PBEsol predicts that IrCoNi2Si8 in P2/m (remark: doubtful: it includes the strain energy of another functional's geometry) has a heat of formation of -0.51 eV per atom. In the lab, SiC (F-43m) shows a band gap of 2.3 eV (β, sphalerite, 298 K). GW (G0W0@PBE) predicts that 3C-SiC in F-43m has a calculated electronic band gap of 2.22 eV. PBEsol gives orthorhombic Cd₃PAs in Pmm2 (in the Cd₃PSb lattice) a nearest-neighbor distance averaged over all atoms of 2.739 Å and an average distance from the As site to its 6 nearest neighbors of 2.815 Å. rev-vdW-DF2 gives orthorhombic B₈N₇P in Fmm2 a lattice parameter along the a axis of 5.216 Å, a unit cell dimension b of 13.25 Å, a c of 9.035 Å, a ρ of 2.293 g/cm3 and a nearest-neighbor distance averaged over all atoms of 1.487 Å. HSE06 predicts that a sheet of InS (+0.8% uniaxial strain in its plane, at right angles to a shortest lattice vector) has an ionization potential of 6.87 eV. PET-OMat-S+D3(BJ) (machine-learned potential) gives GeSiO4 in Fmmm (at 16 GPa) a volume of 17.2 A^3/atom. r2SCAN+rVV10 gives rhombohedral GeSb₂S₄ in R3m (uniaxial strain ε = +0.5% along [0001]) a volume of 23.4 A^3/atom. LAK predicts that rhombohedral HfMg₂SiO₆ in R3 (uniaxial strain ε = +1.2% along [0001]) has a calculated min. direct gap of 5.703 eV. PBEsol gives orthorhombic PbRbCsBrI₅ in Imm2 a heat of formation of -1.05 eV per atom. EAM (force field) predicts that trigonal NiPdCo in P3m1 has an arithmetic mean of the Voigt and Reuss shear moduli of 55.82 GPa, a Hill Young's modulus E_H of 150.1 GPa, an elastic tensor component C11 of 254.7 GPa, an elastic tensor component C12 of 122.7 GPa, an elastic tensor component C13 of 104.6 GPa and an elastic tensor component C33 of 268.8 GPa. PBE predicts that rhombohedral CdSnF₄ in R-3m has a lowest zone-center optical phonon frequency (negative if imaginary) of 56.17 cm^-1, an average high-frequency dielectric constant of 3.422, a static refractive index n(0) averaged over directions of 1.850 and a n_e − n_o of 0.032. PET-MAD-S 1.6+D3(BJ) (machine-learned potential) gives rhombohedral AlGa₃In₃P₇ in R3m an arithmetic mean of the Voigt and Reuss shear moduli of 39.47 GPa, a Hill Young's modulus E_H of 100.6 GPa, an elastic tensor component C11 of 132.8 GPa, an elastic tensor component C12 of 47.18 GPa, an elastic tensor component C13 of 39.61 GPa and an elastic tensor component C33 of 151.1 GPa. PBE gives cubic BiNaLi₂ in Fm-3m (remark: without LO-TO splitting) a highest Γ-point phonon frequency of 271 cm^-1. As measured, unstrained AlP (zincblende, F-43m) has a zone-centre TO phonon of 54.5 meV, or 440 cm⁻¹. PBE predicts that B3 AlP (+0.8% isotropic strain within the (110) plane) (remark: without LO-TO splitting) has a highest Γ-point phonon frequency of 422 cm^-1. PBEsol predicts that wurtzite CdS in P6₃mc has a lowest zone-center optical phonon frequency (negative if imaginary) of 41.80 cm^-1. PBE gives monoclinic Ag₆CuLiO₄ in C2 (-1% isotropic strain within the (010) plane) (remark: doubtful: the cells may differ in a second way, such as a distortion that only some of them made, so their differences needn't come from the stated change) a unit cell dimension b of 9.970 Å, a ρ of 7.291 g/cm3, a nearest-neighbor distance averaged over all atoms of 2.086 Å, a minimum first-shell coordination distance d_min of O of 2.002 Å, a largest O–ligand distance in the first coordination shell of 2.227 Å and an out-of-plane strain normal to (010) of 2.160 %. HSE06@PBE predicts that orthorhombic AlGa₂As₃ in Imm2 has a calculated electronic band gap of 1.33 eV. PBE gives HfZr2NbO8 in Pmm2 (+1.6% uniaxial strain along [001]) an E_strained − E_unstrained of 1.855 meV per atom and a longitudinal stress in uniaxial tension (+) or compression (−) of 3.466 GPa. rSCAN gives HfZrCr3N5 in Imm2 (on the lattice of HfZrTi3N5) a total magnetic moment per atom of 0.86 μ_B/atom. In experiments on unstrained Ti2N (P42/mnm), the volume is 12.37 Å³/atom (diffraction). PET-OMat-S (machine-learned potential) predicts that epsilon-Ti2N in P42/mnm (-1% biaxial strain in the (001) plane) has a volume of 12.2 A^3/atom. GFN1-xTB (tight binding) gives orthorhombic BN in Fmm2 (uniaxial strain ε = -1% along [010]) (remark: doubtful) a reciprocal of the direction-averaged inverse hole effective mass of 1.363 m_0. PBEsol predicts that TiCoNiSi6 in P3m1 (remark: doubtful: the average over energy may be far from the value at the Fermi level itself, and can even change the other way) has a DOS near E_F (about ±0.2 eV) of 0.254 states/eV per atom. As measured, GaLaO3 (orthorhombic perovskite, Pnma) at ambient pressure has a band gap of 4.4 eV. WC gives cubic GaLaO₃ (under an applied pressure of 6 GPa) a calculated min. direct gap of 3.607 eV. PET-OMat-S (machine-learned potential) gives orthorhombic Ni₃Pt₂CoFe₂ in Pmm2 (remark: without LO-TO splitting) a highest Γ-point phonon frequency of 255 cm^-1. As measured, MgTe (P63mc) has a = 4.52, c = 7.33 Å (wurtzite) and a density of 3.85 g/cm³ (wurtzite). PBEsol predicts that wurtzite MgTe in P6₃mc has a lattice parameter along the a axis of 4.559 Å, a c of 7.408 Å, a ρ of 3.784 g/cm3 and a nearest-neighbor distance averaged over all atoms of 2.786 Å. Experimentally, WS2 (P63/mmc) has a density of 7.75 g/cm³ (tungstenite) and a = 3.155, c = 12.35 Å (hexagonal). rVV10 gives 2H-WS₂ a ρ of 7.372 g/cm3, a nearest-neighbor distance averaged over all atoms of 2.443 Å, a lattice parameter along the a axis of 3.217 Å, a c of 12.46 Å and an average distance from the S site to its 3 nearest neighbors of 2.443 Å. MACE-MPA-0 (machine-learned potential) predicts that trigonal Mg₃SbBi in P3m1 (+0.8% isotropic strain within the (0001) plane) has a volume of 28.3 A^3/atom. GFN1-xTB (tight binding) gives orthorhombic ordered Ga₀.₇₅Al₀.₂₅N in Pmc2₁ (uniaxial strain ε = +1.5% along [100]) a volume of 12.9 A^3/atom. PBEsol gives rhombohedral ordered Mg₀.₅Zn₀.₅O in R3m (under an applied pressure of 2 GPa) a volume of 11.7 A^3/atom. PET-OMat-S (machine-learned potential) predicts that trigonal Zn₂HgSTe₂ in P3m1 has a lowest zone-center optical phonon frequency (negative if imaginary) of 23.04 cm^-1. PBEsol gives monoclinic InGaO3 in C2/m (+3% biaxial strain in the (010) plane) a conduction-band effective mass of 0.19 m_0. vdW-DF-C09 gives monoclinic Al₇InP₅As₃ in Cm a conduction-band effective mass of 0.34 m_0.